Simulation summary

We ran DFT-r2SCAN on NiPbBi2(103) surface (space group Pnma) (treated as non-magnetic) and found that its work function is 3.87 eV.

We ran r2SCAN+rVV10 on Li6W2Te3Se4 (space group C2) and found that its magnetic moment is 0.00 μB/atom.

We ran r2SCAN+rVV10 on Na3TlCl4 (space group Pm-3m) and found that its shear modulus is 12 GPa and its Young's modulus is 31 GPa.

When Ag11Cu4Ta4SbTe20 (space group P-4) is calculated with r2SCAN+rVV10, the formation energy is -0.17 eV/atom.

When Ti2TaAl (space group I4/mmm) is calculated with DFT-r2SCAN, the magnetic moment is 0.00 μB/atom.

We ran DFT-r2SCAN on LaBi7Sc8O24 (space group R3) and found that its density is 7.09 g/cm³ and its cohesive energy is 5.71 eV/atom.

When ordered In0.5Al0.5P (space group Pmn21) is calculated with HSE06 with spin-orbit coupling where it matters, at 300 K, the density-of-states mass of the holes in HSE06 is 0.67 mₑ.

We ran DFT-r2SCAN on Sc6Hf2N7 (space group Fm-3m) and found that its density is 6.58 g/cm³, its energy above competing phases is 29 meV/atom, its cohesive energy is 6.72 eV/atom and its states at Fermi level is 0.25 per eV per atom.

We ran r2SCAN+rVV10 on AgAlSiTe4 (space group I-4) and found that its formation energy is -0.27 eV/atom.

We ran the study of doping limits (r2SCAN, against HSE06's band edges) on B3 magnesium selenide and found that its p-type doping limit above the valence-band top is 0.38 eV, its n-type doping limit below the conduction-band bottom is -0.75 eV and its higher doping limit is 0.38 eV.

We ran DFT-HSE06 on SrCa3CdO5 (space group R3m) and found that its theoretical least direct gap is 4.16 eV.

When Sc10RuRhPd6CuHg (space group P4mm) is calculated with DFT-r2SCAN, the bulk modulus is 119 GPa.

We ran DFT-r2SCAN on CsNi4P3 (space group P4/mmm) and found that its shear modulus is 38 GPa and its Young's modulus is 98 GPa.

We ran rev-vdW-DF2 on Nb7PdSe (space group P4/nmm) and found that its magnetic moment is 0.00 μB/atom.

We ran DFT-r2SCAN on ordered Sc3In0.5Ga0.5(20-21) surface (space group P-6m2) and found that its surface energy is 1.23 J/m2.

We ran DFT-r2SCAN on Ru15IrSi16 (space group Fm-3m) and found that its volume is 12.4 Å³/atom.

We ran DFT-r2SCAN on SrPb2NdGaTi3O12 (space group P1) and found that its bulk modulus is 86 GPa.

We ran DFT-PBEsol on Cr5B4 (space group P42/mmc) and found that its density is 6.58 g/cm³, its energy above competing phases is 41 meV/atom and its states at Fermi level is 0.61 per eV per atom.

We ran DFT-r2SCAN on NaLiSrRuSi (space group P4/nmm) and found that its density is 3.07 g/cm³, its energy above competing phases is 50 meV/atom, its cohesive energy is 3.42 eV/atom and its states at Fermi level is 0.49 per eV per atom.

We ran DFT-r2SCAN on Ti7C6(11-4) surface (space group P-1) and found that its work function is 3.99 eV.

We ran DFT-HSE06 on PbPr6O4(PO4)4 (space group P-1) (remark: 4f levels left out) and found that its theoretical band gap is 5.48 eV.

We ran r2SCAN, against HSE06's band edges on H_i in SrTi3O7 (space group Cm) and found that its defect's donor level, below the conduction-band bottom is 0.29 eV, its defect's deepest level, from the nearer band edge is 0.29 eV and its formation energy of interstitial H⁺ at the valence-band top, from H2 gas is -2.48 eV.

When V3Be2Si (space group Cmcm) is calculated with DFT-r2SCAN, the volume is 11.4 Å³/atom.

When Y3ReO7 (space group C2221) is calculated with DFT-r2SCAN, the magnetic moment is 0.00 μB/atom.

When Co7Zn4Si (space group Immm) is calculated with DFT-r2SCAN, the volume is 11.4 Å³/atom.

We ran RPBE on a (110) slab of FeSn2 (iron distannide) (space group I4/mcm) (slab: large) and found that its adsorption energy of H by RPBE is -0.32 eV, its adsorption energy of CO by RPBE is -1.18 eV and its adsorption energy of H less that of CO by RPBE is 0.86 eV.

We ran DFT-HSE06 on LiSr4AgAs2Se2 (space group Pmmn) and found that its formation energy is -1.51 eV/atom.

When 1T-tantalum disulfide (space group P-3m1) is calculated with r2SCAN+rVV10, the formation energy is -1.19 eV/atom. In the lab, TaS2 (P63/mmc) shows a formation enthalpy of -354 kJ/mol (powder, Kubaschewski's thermochemical tables).

When KLa3Te4 (space group I4/mmm) is calculated with r2SCAN+rVV10, the formation energy is -1.76 eV/atom.

We ran DFT-r2SCAN on Ba2NbVRe2O14 (space group R3) and found that its magnetic moment is 0.00 μB/atom.

When PbLu3Bi8Sc4Te24 (space group R3m) is calculated with r2SCAN+rVV10, the formation energy is -0.76 eV/atom.

We ran DFT-r2SCAN on W6Re2PtC7 (space group P-6m2) and found that its mean energy of a set of vacancies is 3.44 eV.